First-principles data

Measurements on unstrained CoGa (Pm-3m) find a volume of 11.98 Å³/atom (diffraction). Within PBEsol, B2 CoGa (ε_biax = +1.5% in the (111) plane) is found to have a volume of 11.7 Å³/atom.
Within PBEsol, In3GaN2Sb2 (space group Pm, no. 6) is found to have a volume of 20.9 Å³/atom.
MgZn3Se2Te2 (space group Cmm2, no. 35) was studied in PBEsol, where its volume equals 26.1 Å³/atom.
Experimentally, ZnP2 (P43212) at ambient pressure has a volume of 19.82 Å³/atom (diffraction). ZnP2 (space group Pna21) (at 20 GPa) was studied in r2SCAN, where its volume equals 16.5 Å³/atom.
LaFe2Sn intermetallic (space group P6_3/mmc, no. 194) was studied in LDA, where its volume equals 19.9 Å³/atom.
Within PBEsol, Mg3Pb4S3Se4 (space group R3m, no. 160) is found to have a volume of 23.6 Å³/atom.
Within PBEsol, Sc4Pt3Zn intermetallic (space group P4/mmm, no. 123) is found to have a volume of 17.4 Å³/atom.
Within rVV10, ZrVS3Se (space group Pm, no. 6) (ε_[010] = +0.75%, uniaxial) is found to have a volume of 21.3 Å³/atom.
Ag5Li3 intermetallic (space group P4/mmm, no. 123) (ε_biax = +1% in the (110) plane) was studied in PBEsol, where its volume equals 17.1 Å³/atom.
Au8Zn2Ga intermetallic (space group C2/m, no. 12) was studied in PBEsol, where its volume equals 16.3 Å³/atom.
double perovskite strontium aluminum tantalate (space group Fm-3m, no. 225) (ε_[110] = -1%, uniaxial) was studied in PBEsol, where its volume equals 11.7 Å³/atom.
Within r2SCAN, TiSn3S4Te4 (space group C2, no. 5) is found to have a volume of 28.0 Å³/atom.
In experiments on SnS (Fm-3m) at ambient pressure, the volume is 24.39 Å³/atom (diffraction). Within MS1, NaCl-type stannous sulfide (1.5 GPa) is found to have a volume of 24.0 Å³/atom.
PbGeSi (space group P-3m1) (-1.2% biaxial strain in the (0001) plane) was studied in HSE06, where its volume equals 26.6 Å³/atom.
Within rev-vdW-DF2, W3S2Se2Te2 (space group P3m1, no. 156) (P3m1 configuration, 8% heteroatomic pairs) is found to have a volume of 21.7 Å³/atom.
Within PBEsol, BaIrBi2 intermetallic (space group Cmcm, no. 63) is found to have a volume of 29.3 Å³/atom.
Pb3CdSe4 (space group I4/mmm) was studied in GFN1-xTB (tight binding), where its volume equals 25.8 Å³/atom.
Ag4Cu3Al intermetallic (space group I4/mmm, no. 139) was studied in r2SCAN, where its volume equals 14.8 Å³/atom.
C6Cl6 (space group P21/c) (+1% biaxial strain in the (100) plane) was studied in HSE06+D3, where its volume equals 20.3 Å³/atom.
In the lab, CClN (Pmmn) shows a volume of 21.63 Å³/atom (diffraction). Within PET-MAD-S 1.6+D3(BJ) (machine-learned potential), CClN (space group R3m, no. 160) is found to have a volume of 19.7 Å³/atom.
In4B2As5Sb (space group P3m1, no. 156) was studied in r2SCAN, where its volume equals 24.5 Å³/atom.
Within PBEsol, Na6PNbS8 (space group P-4m2, no. 115) is found to have a volume of 39.8 Å³/atom.
In the lab, unstrained TiIr (P4/mmm) shows a volume of 15.21 Å³/atom (diffraction). Within OFR2, TiIr (space group P4/mmm) (-0.8% uniaxial strain along [001]) is found to have a volume of 14.7 Å³/atom.
Within PET-MAD-S 1.6 (machine-learned potential), Nb6AlSn intermetallic (space group Pm-3, no. 200) is found to have a volume of 18.2 Å³/atom.